| formula | space group | case | method | average volume per atom [Å³/atom] | measured |
|---|---|---|---|---|---|
| calcium-intercalated graphite (CaC6) | - | - | PET-OMat-S (machine-learned potential) | 10.6 | - |
| Ba1 Mg2 S2 Se1 | Immm | - | r2SCAN | 24.2 | - |
| Cs1 Gd3 Na2 S6 | C2/m | - | PBEsol | 25.5 | - |
| S6 Sn3 Te2 Ti1 | P3m1 | -3% uniaxial strain parallel to [11-20] | rVV10 | 24.6 | - |
| GeSc2S4 | R3m | - | rVV10 | 22.2 | - |
| Mg2 Pd3 Si1 | R-3m | - | PBEsol | 15.8 | - |
| LaPd4Zn | Cmmm | -4.5% biaxial strain in the (100) plane | PBEsol | 16.9 | - |
| Bi1 F1 S1 | Pnma | - | r²SCAN+D3(BJ)-ATM+SOC | 19.1 | - |
| B4 Pt1 Ta3 | Pmmm | - | PBEsol | 10.9 | - |
| 8H-SiC | P63mc | - | PET-OMat-S (machine-learned potential) | 10.5 | volume 10.34 Å³/atom (8-layer polytype, diffraction) |
| Sc6As2PSe3 | C2/m | +2.4% uniaxial strain along [100] | OFR2 | 19.9 | - |
| CuAu-ordered InGaSb2 | P-4m2 | - | LDA | 31.0 | - |
| As1 P9 Sb2 | P1 | - | rVV10 | 22.4 | - |
| In1 Mo2 O8 Sc1 | P-3m1 | - | BLYP | 19.6 | - |
| In1 Mg5 Zn1 | P4/mmm | - | optB86b-vdW | 22.2 | - |
| zinc-blende gallium nitride | - | +1.5% uniaxial strain parallel to [111] | PET-OMat-S (machine-learned potential) | 11.9 | unstrained GaN (P63mc): volume 11.52 Å³/atom (diffraction) |
| Li2O | P42/mnm | - | BEEF-vdW | 9.6 | Li2O (Fm-3m): volume 8.23 Å³/atom (diffraction) |
| Lu3 O1 Y1 | Pm-3m | at 0.5 gigapascals | LDA | 20.6 | - |
| InAlSb2 | Pmn21 | - | LDA | 30.9 | - |
| wurtzite aluminum nitride | P6_3mc | - | MEAM (force field) | 10.4 | volume 10.43 Å³/atom (diffraction) |
| Al2 Au1 Mg4 Pt3 | C2 | - | r²SCAN+SOC | 17.6 | - |
| Al1 In1 La1 Y1 | F-43m | - | LDA | 25.4 | - |
| As2 O1 S1 | P-1 | - | r²SCAN+D3(BJ) | 20.8 | - |
| LaRhGe | P-6m2 | - | HSE06 | 22.1 | - |